Q: What does DFT (r2SCAN) give for the (10-11) surface plane of InAu5 in R32 (remark: perhaps lowered by a distortion)?
A: The surface energy per unit area is 0.90 J m⁻².

Q: What does hybrid DFT (HSE06) give for CsCu3O2 in P-3m1?
A: The calculated lowest direct bandgap is 2.97 eV, the calculated energy gap including spin-orbit interaction is 2.85 eV, the volumetric mass density is 4.36 g/cm^3 and the ΔE vs. competing phases is -27 meV/atom.

Q: What does r²SCAN+rVV10 give for the (001) surface plane of C4P2F12 in P-1?
A: The ionization potential is 7.29 eV.

Task: estimate the DFT (r2SCAN) result for Pd3MgO4 in Pm-3n.
Answer: E_form -1.06 eV/atom

Task: estimate the r²SCAN+U result for DyCrO3 in Pnma.
Answer: mean atomic volume 10.9 Å³/atom
In the lab, it shows a volume of 10.97 Å³/atom (diffraction).

Q: What does DFT (r2SCAN) give for Nb4GeC3 in P6_3/mmc?
A: The net magnetization is 0.00 μ_B/atom.

Q: What does the study of a defect (r²SCAN+rVV10, against HSE06's band edges) give for C in an interstitial position in HgAg2GeTe3S in Cm?
A: The energy of formation of the defect with the Fermi energy at the gap centre, in the growth limit that favours it is 3.27 eV and the interstitial formation energy at mid-gap (elemental reference) is 3.27 eV.

Task: estimate the DFT (r2SCAN) result for the (0001) surface plane of Bi2Ti3 in R-3m.
Answer: surface energy per unit area 0.83 J m⁻²

Q: What does r²SCAN+rVV10 give for Rh3Mn in Pm-3m?
A: The calculated band gap is 0.00 eV.

Q: What does a fit to the RPA's screening (on r²SCAN's bands) give for Ti(CO3)2 in Pa-3?
A: The screening parameter is 1.29 Å⁻¹.

Q: What does DFT (r2SCAN) give for BaLaIr4Ge4 in P4/mmm?
A: The volumetric mass density is 11.15 g/cm^3, the ΔE vs. competing phases is 28 meV/atom, the cohesive energy per atom is 5.74 eV/atom and the total density of states (TDOS) at EF is 0.50 per eV per atom.

Q: What does DFT (r2SCAN) give for a neutral Zn monovacancy in Zn3Pd2Sr in P6/mmm (under zinc-rich conditions)?
A: The formation enthalpy is 1.18 eV.

Task: estimate the DFT (r2SCAN) result for the (130) surface plane of Fe5Na3O9 in C2/c.
Answer: surface energy per unit area 0.84 J m⁻²

Q: What does r²SCAN+rVV10 give for In3La7 in Immm?
A: The net magnetization is 0.00 μ_B/atom.

Q: What does RPA, on RPBE's structures give for the (10-10) surface plane of Mn5Si3-type Zr5Si3 in P6_3/mcm?
A: The CO adsorption energy E_ads calculated within the random-phase approximation (RPA) is -2.34 eV.

Q: What does DFT (r2SCAN) give for V2TiLi3O6 in C2/m?
A: The E_form is -2.67 eV/atom.

Q: What does DFT (r2SCAN) give for CaCuAs2O7 in P21/c?
A: The shear modulus is 40 GPa and the elastic modulus is 104 GPa.

Q: What does DFT (r2SCAN) give for Al3Nb5 in I4/mcm?
A: The crystal elongation from the Wulff construction is 1, the flatness of the Wulff construction is 1.02, the fractional area of the dominant set of symmetry-equivalent faces on the Wulff polyhedron is 33 %, the weighted surface energy of the Wulff shape is 2.307 J m⁻², the formation energy ΔEf for a 5 nm crystallite is -0.011 eV/atom and the equilibrium crystal shape (ECS) sphericity Ψ is 0.98.

Task: estimate the DFT (r2SCAN) result for the (10-13) surface plane of Hf2ThN3 in P-3m1.
Answer: surface energy per unit area 1.79 J m⁻²

Q: What does r²SCAN+rVV10 give for Cu2PdGa in P4/mmm?
A: The shear modulus is 44 GPa and the elastic modulus is 121 GPa.

Task: estimate the DFT (r2SCAN) result for HoMnAl in Imma (remark: 4f moments left out).
Answer: net magnetization 0.00 μ_B/atom

Task: estimate the DFT (r2SCAN) result for the (010) surface of In8GeSi7O28 in Cm.
Answer: surface energy per unit area 1.40 J m⁻²

Q: What does r²SCAN+rVV10 give for Ga2ZnSiAs4 in I-42m?
A: The calculated lowest direct bandgap is 1.35 eV and the calculated energy gap including spin-orbit interaction is 1.22 eV.

Task: estimate the DFT (r2SCAN) result for the (101) surface plane of tetragonal platinous oxide.
Answer: work function φ 5.56 eV

Task: estimate the HSEsol result for AgSi29N40 in P1 (remark: the magnetic order is undecided).
Answer: net magnetization 0.01 μ_B/atom

Q: What does DFT (r2SCAN) give for F in an interstitial position in Nb4O5 in P4_2/nmc?
A: The effective volume of one added fluorine atom is 7.8 Å^3 and the Δμ_tot of the cell upon incorporation of a single F atom is 0.22 μ_B.

Task: estimate the r²SCAN+rVV10 result for Sn2AgCoSc2 in Pmc2_1.
Answer: net magnetization 0.00 μ_B/atom

Q: What does DFT (r2SCAN) give for MgNa2GeO4 in Pc?
A: The self-trapped hole level depth is 1.96 eV and the stabilisation energy of the self-trapped hole relative to the delocalised hole is 0.79 eV.

Task: estimate the HSEsol result for Cs16Ag8YSc7Br48 in Fm-3m.
Answer: mean atomic volume 32.6 Å³/atom

Task: estimate the DFT (r2SCAN) result for NbMn2Ni9 in P4/mmm (remark: the magnetic order is undecided).
Answer: net magnetization 0.94 μ_B/atom

Task: estimate the DFT (r2SCAN) result for Sr2Zn2Al in Immm.
Answer: volumetric mass density 4.18 g/cm^3, ΔE vs. competing phases -6 meV/atom, cohesive energy per atom 2.28 eV/atom and total density of states (TDOS) at EF 0.59 per eV per atom

Task: estimate the r²SCAN+rVV10 result for BiY3Te2 in P-3m1.
Answer: compression modulus 65 GPa